Simulation summary

In the lab, Cu2O (Pn-3m) shows a volume of 12.96 Å³/atom (diffraction). We ran MACE-MPA-0+D3(BJ) (machine-learned potential) on cuprite Cu2O and found that its average volume per atom is 12.8 Å^3/atom.
We ran PBE on TiGeSi2N4O2 (P1) (+2% strain applied along the [010] axis) and found that its direction-averaged hole mass m_h (harmonic mean) is 2.603 m_0, its elastic strain energy is 2.403 meV per atom and its uniaxial stress (tension positive) is 2.935 GPa.
When Mg7ZnO8 (P2/m) is calculated with PBEsol, the conduction-band effective mass is 0.34 m_0.
As measured, Cs2SnCl6 (Fm-3m) has an optical gap of 4.89 eV (powder, diffuse reflectance). When vacancy-ordered double perovskite Cs2SnCl6 (Fm-3m) is calculated with HSE06@PBE, the calculated band-gap energy is 3.96 eV.
We ran PBE on Sn7Si (Cm) (remark: doubtful) and found that its mean density of states in a window of roughly ±0.2 eV centred on E_F is 0.068 states/eV per atom.
We ran PBEsol on InScN2 (P3m1) (ε_biax = +2% in the (0001) plane, all other strains zero) and found that its elastic strain energy is 11.82 meV per atom and its mean in-plane stress (negative in compression) is 6.367 GPa.
When PbSn2SSe2 (P-3m1) (biaxial ε_∥ = -1.2%, (11-20) plane) is calculated with PET-OMat-S (machine-learned potential), the average volume per atom is 27.1 Å^3/atom.
When CrTi2TaC4 (Cmmm) (-2% strain applied along the [001] axis) is calculated with PBE, the length of lattice vector a is 6.114 Å, the lattice parameter b is 8.659 Å, the c-axis lattice parameter is 3.011 Å, the ρ is 7.847 g/cm³, the avg. NN distance r_NN is 2.133 Å and the minimum first-shell coordination distance d_min of Cr is 2.104 Å.
When BiAl3O6 (Pm) is calculated with PBEsol, the direction-averaged hole mass m_h (harmonic mean) is 1.177 m_0.
We ran PBE on VNbC2 (P-6m2) (ε_biax = -4.5% in the (0001) plane, all other strains zero) and found that its avg. NN distance r_NN is 2.111 Å, its minimum first-shell coordination distance d_min of V is 2.081 Å and its maximum distance from V to its first-shell neighbors is 2.081 Å.
When InBP2 (P3m1) is calculated with PBEsol, the average volume per atom is 17.7 Å^3/atom.
When CsPbBr1.5Cl1.5 (alloy, Pnma) is measured, the band gap is 2.6 eV (diffuse reflectance). We ran RPBE on Cs2Pb2Cl3Br3 (P-4m2) and found that its calculated direct band gap is 2.032 eV.